Simulation summary

At the DFT (PBEsol) level, Y$_3$Cu$_4$Si$_4$ (C2/m) shows a density of states within about 0.4 eV of the Fermi level of 0.249 states/eV per atom. At the DFT (PBEsol) level, NbCoSi(001) surface (P4/nmm) (d$_{slab}$ = 6.2 Å) shows a surface energy of 2.56 J/m². At the DFT (r2SCAN) level, ScFe$_2$CP (Cmcm) shows a lattice constant a of 3.487 Å, a lattice constant b of 10.23 Å, a lattice constant c of 6.476 Å, a density of 5.740 g/cm³, a mean distance to the nearest neighbour of 1.976 Å and a mean distance from Fe to its nearest neighbour of 1.742 Å. According to DFT (r2SCAN), the neutral point defect La$_{i}$ in La$_6$SnO$_{12}$ (R$\bar{3}$) (38 atoms/cell) has a largest shift of a host atom of 0.480 Å. According to PET-OMat-S (machine-learned potential), SrAu$_4$CuGa$_2$ (R$\bar{3}$m) has an elastic constant C44 of 11.30 GPa, a Poisson's ratio (Hill average) of 0.382, a longitudinal speed of sound in a polycrystal of 2.801 km/s, a transverse speed of sound in a polycrystal of 1.222 km/s and an elastic Debye temperature of 151.1 K. According to WC, MgTe(100) surface (P4$_2$/mnm) (d$_{slab}$ = 3.9 Å) (remark: doubtful: it includes the strain energy of another functional's geometry) has a surface energy of 0.26 J/m². At the r2SCAN+rVV10 level, CsMnBiCl$_6$(11$\bar{2}$0) surface (P312) (d$_{slab}$ = 10.2 Å) (remark: doubtful: it includes the strain energy of another functional's geometry) shows a surface energy of 0.25 J/m². According to DFT (PBEsol), Y2ScCu3 (P4/mmm) has a formation energy of -0.23 eV per atom. Experiment gives NbTe4 (P4/mcc) a = 6.494 Å (powder X-ray diffraction). At the DFT (r2SCAN) level, NbTe4 (P4/mcc) shows a lattice constant a of 6.601 Å, a lattice constant c of 6.943 Å, a density of 6.623 g/cm³, a mean distance to the nearest neighbour of 2.901 Å and a shortest distance between two atoms of 2.901 Å. At the DFT (PBEsol) level, Ta$_2$WMo$_8$ (C2/m) shows a bulk modulus of 271 GPa. In experiments on CoPt (P4/mmm), the band gap is 0 eV (metallic, no gap). According to HSE12s, CoPt (P4/nmm) has a calculated band gap of 0.00 eV. According to DFT (PBEsol), Zn$_2$GeSe$_4$ (I$\bar{4}$2d) has a mean electron effective mass of 0.31 electron masses. At the DFT (r2SCAN) level, Sc4InGeC2 (P-6m2) shows a lattice constant a of 3.334 Å and a lattice constant c of 14.63 Å. According to M05, In$_2$Ga$_2$Al$_3$N$_7$ (Cm) has a calculated widest gap near the Fermi level of 3.483 eV and a calculated gap between filled and empty levels of 3.483 eV. According to DFT (PBEsol), AgTaN2 (I-42d) has a hole mass (harmonic mean over directions) of 0.871 m_e, a shear modulus (Hill average) of 18.30 GPa, a Young's modulus (Hill average) of 52.48 GPa, an elastic constant C11 of 159.9 GPa, an elastic constant C12 of 109.8 GPa and an elastic constant C13 of 116.7 GPa. At the DFT (r2SCAN) level, Pt$_2$AgGa$_2$(101) surface (P4/mbm) (d$_{slab}$ = 10.5 Å) shows a surface energy of 1.34 J/m². According to r2SCAN+rVV10, FeSeO$_4$(100) surface (Pmn2$_1$) (d$_{slab}$ = 11.9 Å) (remark: not the ground state) has a surface energy of 0.67 J/m². At the DFT (PBEsol) level, Fe$_3$Al$_2$B$_2$(100) surface (Cmmm) (d$_{slab}$ = 4.3 Å) shows a mean distance to the nearest neighbour of 2.082 Å, a distance between the film's outermost nuclei of 2.976 Å and a shortest distance between two atoms of 1.741 Å. According to hybrid DFT (HSE06), Ba$_4$As$_2$ClI (P2/m) has a lattice constant a of 8.313 Å, a lattice constant b of 4.796 Å and a lattice constant c of 8.482 Å. At the DFT (LDA) level, Sr3Fe2SnO9 (P-3m1) (remark: doubtful: it includes the strain energy of another functional's geometry) shows a formation energy of -2.40 eV per atom. At the hybrid DFT (HSE06) level, the neutral point defect V$_{Cu}$ (site 1 of 7) in Cu$_{14}$ZnGe (Amm2) (48 atoms/cell) shows a density of states within about 0.4 eV of the Fermi level of 0.237 states/eV per atom. At the DFT (PBEsol) level, Co$_3$Ni(100) surface (Pmmn) (d$_{slab}$ = 4.0 Å) shows a density of states within about 0.2 eV of the Fermi level of 0.962 states/eV per atom, a spin polarisation near the Fermi level of -63.61 % and a largest spin moment on one atom of 1.786 μB. At the r2SCAN+SOC level, HfCu$_2$(10$\bar{1}$1) surface (P6/mmm) (d$_{slab}$ = 20.1 Å) shows a work function of 4.23 eV. According to HISS, Sn2Pb19S15Se6 (Cm) (far pair) has a calculated widest gap near the Fermi level of 0.664 eV and a calculated gap between filled and empty levels of 0.664 eV.